Calculated properties

Crystal; Space group; System; Theory; Remark; Result; lab value
Bi2O2Se; I4/mmm; -; DFT (PBEsol); -; "lowest optical phonon at the zone centre (negative if imaginary) 55.55 cm⁻¹; mean lattice thermal conductivity at 300 K 2.768 W/(m K); lattice thermal conductivity across the c axis at 300 K 3.356 W/(m K); lattice thermal conductivity along the c axis at 300 K 1.593 W/(m K); mean lattice thermal conductivity at 300 K with a single isotope of each element 2.790 W/(m K)"; thermal conductivity 1 W/(m K) (polycrystal, 295 K, measured total), thermal conductivity 1.74 W/(m K) (single crystal, in the basal plane, 300 K, frequency-domain thermoreflectance), thermal conductivity 0.92 W/(m K) (single crystal, along c, 300 K, frequency-domain thermoreflectance)
AgCuAl₂Se₄; #121; -; HISS; -; elastic Debye temperature 267.1 K; -
Zr6FeIn2; P-62m; -; DFT (PBEsol); without LO-TO splitting; highest zone-center phonon 205 cm⁻¹; -
Mg₂AgZn₂Hg; #12; (001) biaxial strain, ε_∥ = +2.25%, ε_⊥ = 0; DFT (PBEsol); -; calculated band gap 0.00 eV; -
Nb₆Cu₃Ag; #38; -2.25% (010) biaxial strain; HSE06 hybrid DFT; -; "density of states within about 0.2 eV of the Fermi level 0.434 states/eV per atom; energy relative to the unstrained cell 16.82 meV/atom; mean in-plane stress, positive in tension -7.724 GPa"; -
RaPtBr₆; #166; -; PET-MAD-S 1.6 (machine-learned potential); -; lowest optical phonon at the zone centre (negative if imaginary) -28.97 cm⁻¹; -
Ti4NbCo5; P4/mmm; at 4.5 GPa; r2SCAN+rVV10; -; magnetic moment 0.54 μB per atom; -
IrRuSi₂; #31; -; mBEEF; -; calculated band gap 0.00 eV; -
FePt₂Sb; #139; in the FeRh₂Sb lattice; DFT (PBEsol); -; magnetic moment 0.71 μB per atom; -
Li4SrAs2; R-3m; -; r2SCAN meta-GGA; -; volume 19.2 Å³ per atom; -
MgZn₂In₂Se₆; #1; -1% (100) biaxial strain; r2SCAN meta-GGA; -; lowest optical phonon at the zone centre (negative if imaginary) 46.02 cm⁻¹; -
CdVO₃; #63; -; DFT (PBEsol); -; elastic Debye temperature 297.5 K; -
Mg₄SSe₃; #221; uniaxial strain ε = -1.5% along [001]; DFT (PBEsol); -; calculated smallest direct gap 1.864 eV; -
W2IrPt; Pmmm; -; r2SCAN+SOC; -; "density of states within about 0.2 eV of the Fermi level 0.525 states/eV per atom; mean Fermi velocity 4.710 10⁵ m/s; energy relative to the Pmm2 structure 38.43 meV/atom"; -
Hg₃Zn₂Te₅; #119; uniaxial strain ε = -2.4% along [001]; DFT-LDA; -; volume 31.0 Å³ per atom; -
Na2CdSiSe4; I-42m; -; PBEsol+D4; -; formation energy -0.74 eV per atom; -
Ga₅AlN₄As₂; #156; in the Ga₅AlN₄P₂ lattice; PET-MAD-S 1.6 (machine-learned potential); without LO-TO splitting; highest zone-center phonon 689 cm⁻¹; -
Mg₄CuAg; #123; -; HSE06 hybrid DFT; -; calculated band gap 0.00 eV; -
BiSb3S2Te4; R3m; -; PET-OMat-S+D3(BJ) (machine-learned potential); -; "shear modulus (Hill average) 16.67 GPa; Young's modulus (Hill average) 42.88 GPa; elastic constant C11 63.53 GPa; elastic constant C12 20.75 GPa; elastic constant C13 24.00 GPa; elastic constant C33 41.02 GPa"; -
InN; F-43m; -; SCAN0; -; calculated band gap 1.42 eV; band gap 0.61 eV (zincblende, direct)
Ti4Ru3Al; Pmmm; -; r2SCAN meta-GGA; -; "electron-phonon coupling constant λ 0.238; electrons' mean free path at 300 K 8.650 nm"; -
Mg₄MoTeO₁₀; #38; -; MACE-MPA-0 (machine-learned potential); -; volume 12.4 Å³ per atom; -
SrTiIr; #129; -; r2SCAN meta-GGA; -; volume 25.8 Å³ per atom; -
CdZn₃S₃Te; #156; -; PET-OMAD-S+D3(BJ) (machine-learned potential); -; volume 21.6 Å³ per atom; -